DFT results

delafossite LaCuO2, biaxially strained by +1.6% in the (10-10) plane, cell otherwise fixed
functional: DFT-r2SCAN
remark: doubtful
me*: 0.80 m0

Ti4AlN3 MAX phase, (10-10)-plane biaxial strain: +2%
functional: DFT-r2SCAN
volume: 12 Å3/atom
experimental value: unstrained Ti4AlN3 (P63/mmc): volume = 11.33 Å³/atom (diffraction)

Pd8SbP2 [C2/m], biaxially strained by +1.5% in the (100) plane, cell otherwise fixed
functional: DFT-r2SCAN
electronic density of states near the Fermi level (within about 0.4 eV): 0.390 states/eV per atom
E(ε) − E(0): 7.820 meV atom⁻¹
average in-plane stress (σxx + σyy)/2 (tensile > 0): 5.151 GPa

Ti2NbMoSe8 (titanium niobium molybdenum selenide) [Cm], (100)-plane biaxial strain: +1%
functional: rVV10
unit-cell edge length a: 26.21 Å
lattice constant b: 3.501 Å
lattice parameter c: 6.128 Å
ρ: 5.566 g cm⁻³
mean NN distance: 2.602 Å
shortest Ti nearest-neighbour distance: 2.591 Å

PtNi2Ge4 (platinum nickel germanide) [R-3m]
functional: DFT (LDA)
theoretical energy band gap: 0.0 eV

SnHg2Be3Se6 [C2]
functional: DFT-PBEsol
orientationally averaged effective hole mass (harmonic average): 1.126 m0

AgPtCuAl5 [P4mm], +1.5% uniaxial strain along [001], other dimensions held
functional: DFT-r2SCAN
electronic density of states near the Fermi level (within about 0.2 eV): 0.276 states/eV per atom
E(ε) − E(0): 1.921 meV atom⁻¹
uniaxial stress (tension positive): 2.546 GPa

S [C2/m], under 6 GPa
functional: vdW-DF2
theoretical energy band gap: 0.0 eV
experimental value: S (Fddd) at ambient pressure: band gap = 2.6 eV (300 K)

CuZnScSe3 [Cm]
functional: DFT-r2SCAN
me*: 1.59 m0

AlCoSe3 (aluminum cobalt selenide) [Cmc2_1]
functional: DFT-r2SCAN
heat of formation: -0.5 eV atom⁻¹

ordered FeSi4As1.5P2.5 [P1], P1 site ordering, fraction of unlike pairs = 47%
functional: DFT-r2SCAN
theoretical smallest direct gap: 1.312 eV

C2N4O4Se3 [C2/c]
functional: rVV10
volume: 16 Å3/atom

BaAl2HfO6 (barium aluminum hafnium oxide) [R-3]
functional: DFT-HSE06
theoretical energy band gap: 5.6 eV

BeMgO2 (beryllium magnesium oxide) [I-42d]
functional: DFT-HSE06
volume: 9 Å3/atom

C9H14I6N2O4 [P21]
functional: DFT (LDA)
remark: doubtful: it includes the strain energy of another functional's geometry
heat of formation: -0.4 eV atom⁻¹

Fe-Co-Pt-Ni compound Fe5Co5PtNi [Imm2]
functional: DFT-PBEsol
theoretical energy band gap: 0.0 eV